AgCuI2 [I-42d] was studied in r2SCAN+rVV10, where its bulk modulus equals 39 GPa. Within r²SCAN, MnFeAs [P-62m] is found to have a bulk modulus of 85 GPa. Within r²SCAN, Lu3Sc3V6Ge5Si [Imm2] is found to have a bulk modulus of 95 GPa. Within GGA-PBEsol, MgCoN [Pnma] is found to have a bulk modulus of 155 GPa. MnSi2 [I4/mmm] was studied in r²SCAN, where its bulk modulus equals 175 GPa. Y(OH)2Cl [P2_1/m] was studied in r2SCAN+rVV10, where its bulk modulus equals 58 GPa. Within r²SCAN, β-manganese thiogallate is found to have a bulk modulus of 46 GPa. Within r²SCAN, CuAlMo2N4 [R-3m] is found to have a bulk modulus of 282 GPa. Li4Ni3Pd3Nb2O16 [C2/m] was studied in r2SCAN+U, where its bulk modulus equals 143 GPa. WIrAl3Si [Amm2] was studied in r²SCAN, where its bulk modulus equals 196 GPa. Within GGA-PBEsol, CoPd5ZnS2 [I-4m2] is found to have a bulk modulus of 166 GPa. Ti2CrZnAl4 [P4/mmm] was studied in GGA-PBEsol, where its bulk modulus equals 128 GPa. Within r2SCAN+U, SrGe2VO6 [C2] is found to have a bulk modulus of 118 GPa. Within r²SCAN, Co3NiPdPtCu4 [P4/mmm] is found to have a bulk modulus of 193 GPa. CoRu34O2 [P-3m1] was studied in r²SCAN, where its bulk modulus equals 334 GPa. Ag2Al2Te3S [C2] was studied in r2SCAN+rVV10, where its bulk modulus equals 52 GPa. Fe20TiO32 [R32] was studied in r2SCAN+U, where its bulk modulus equals 165 GPa. Within r²SCAN, NbV5Hg2 [P-4m2] is found to have a bulk modulus of 132 GPa. Within r2SCAN+U, iron trifluoride [Pmma] is found to have a bulk modulus of 53 GPa. As measured, FeF3 (R-3c) has a bulk modulus of 12 GPa (powder, high-pressure energy-dispersive X-ray diffraction). Cu2TcO3 [P63/mcm] was studied in r2SCAN+U, where its bulk modulus equals 139 GPa. Within r²SCAN, Tl2RaGeTe4 [P-42_1c] is found to have a bulk modulus of 22 GPa. TiV3N4 [Cmmm] was studied in r²SCAN, where its bulk modulus equals 278 GPa. strontium digermanide [P-3m1] was studied in r²SCAN, where its bulk modulus equals 52 GPa. B20 chromium monogermanide was studied in GGA-PBEsol, where its bulk modulus equals 172 GPa. Within r²SCAN, MgBeH4 [Pnma] is found to have a bulk modulus of 37 GPa. magnesium tellurite [Pbca] was studied in r2SCAN+rVV10, where its bulk modulus equals 61 GPa. Within r²SCAN, Mn2Pd6B [P4/mmm] is found to have a bulk modulus of 163 GPa. β-tin [I4_1/amd] was studied in r²SCAN, where its bulk modulus equals 54 GPa. In the lab, Sn (I41/amd) shows a bulk modulus of 52.9 GPa. SrMn2Co2Ge3 [P4mm] was studied in r²SCAN, where its bulk modulus equals 77 GPa. ZrTaN3 [Ibca] was studied in r²SCAN, where its bulk modulus equals 250 GPa. sodium zinc antimonide [P4/nmm] was studied in r2SCAN+rVV10, where its bulk modulus equals 36 GPa. Within r²SCAN, Co6Pt2C [Fm-3m] is found to have a bulk modulus of 229 GPa.